Crystal  Space group  Case  Method  Remark  Result  experimental value
HfN4NbTa2  #156  (11-20) surface plane, 6.0-Å-thick slab  DFT-LDA  -  computed band gap 0.00 eV  -
TlPO3  P21/c  (001) surface, 18.1 Å film  r2SCAN+rVV10  -  ionization potential 6.88 eV  -
C3Hf4N  -  (110)-oriented film, ≈11-Å-thick layer, film plane {100} in the underlying cubic frame, outermost C exchanged for Ge  rev-vdW-DF2  -  density of states within about 0.2 eV of the Fermi level 0.324 states/eV per atom  -
Cs2RbKCd4Sb2As2  P1  -  vdW-DF2  -  density of states within about 0.4 eV of the Fermi level 0.111 states/eV per atom  -
B2Ba2CaS6  #12  Se dopant on a S site (Se_S) (site 1 of 2), site fraction 1/18  optB88-vdW  doubtful: it includes the strain energy of another functional's geometry  substitution energy 0.74 eV  -
Ba2Cl6Sr  #71  -  AM05  -  computed widest gap near the Fermi level 5.801 eV; computed gap between filled and empty levels 5.801 eV  -
C6Mo2Ti3W  #12  -  r2SCAN meta-GGA  -  lattice constant a 10.23 Å; lattice constant b 3.055 Å; lattice constant c 8.666 Å  -
Ge5Ta8  #166  Si dopant on a Ge site (Si_Ge) (12-fold site), site fraction 1/10  DFT (PBEsol)  -  substitution energy -0.42 eV  -
ordered Zr0.2Ti0.8  #87  (101) surface plane, 10.5-Å-thick slab  HSE06 hybrid DFT  doubtful: it includes the strain energy of another functional's geometry  surface energy 2.08 J/m2  -
MnP-type SV  -  -  PET-OMat-S (machine-learned potential)  -  volume 13.6 Å³/atom  volume 14.11 Å³/atom (diffraction)
D022 Pd3Ta  #139  Pt dopant on a Pd site (Pt_Pd) (site 2 of 2), site fraction 1/27  r2SCAN+SOC  -  density of states within about 0.4 eV of the Fermi level 0.362 states/eV per atom  -
Mg2N2Zn  #12  (100) surface plane, 13.9-Å-thick slab  BEEF-vdW  -  electron affinity 3.76 eV  -